Simulation summary

We ran DFT (LDA) on cubic V₃Mo (Fm3̄m, no. 225) and found that its density of states within about 0.2 eV of the Fermi level is 1.341 states/eV per atom and its mean Fermi velocity is 4.367 10⁵ m/s.
When CaAl2Se4 (Cccm) is calculated with DFT-HSE06, the lattice constant a is 6.222 Å, the lattice constant b is 10.69 Å, the lattice constant c is 10.69 Å, the density is 3.832 g/cm³ and the mean distance to the nearest neighbour is 2.498 Å. Experimentally, CaAl2Se4 (Cccm) has a = 6.33 Å (crystal structure determination, on the paper's own axes).
We ran DFT-r2SCAN on orthorhombic In₃AlP₃Sb (Pmm2, no. 25) (under biaxial strain of +3% in the (100) plane, other dimensions fixed) and found that its energy relative to the unstrained cell is 21.65 meV/atom and its mean in-plane stress, positive in tension is 4.091 GPa.
We ran DFT-HSE06 on orthorhombic Sc₂Co₂Al (Immm, no. 71) and found that its elastic Debye temperature is 361.5 K.
When tetragonal InAl₂N₃ (I4̄m2, no. 119) (+1% equibiaxial strain in (001)) is calculated with MACE-MPA-0 (machine-learned potential), the energy relative to the unstrained cell is 1.493 meV/atom and the mean in-plane stress, positive in tension is 1.932 GPa.
When triclinic Cs₃CuF₆ (P1̄, no. 2) is calculated with LDA+U (remark: doubtful), the mean electron effective mass is 2.27 electron masses.
We ran PBE0-1/3 on rhombohedral AcTlSe₂ (R3̄m, no. 166) and found that its calculated smallest direct gap is 3.543 eV.
We ran DFT-HSE06 on Ti3Mo2 (R-3m) (+2% biaxial strain in the (0001) plane) (remark: without LO-TO splitting) and found that its highest zone-center phonon frequency is 262 cm⁻¹.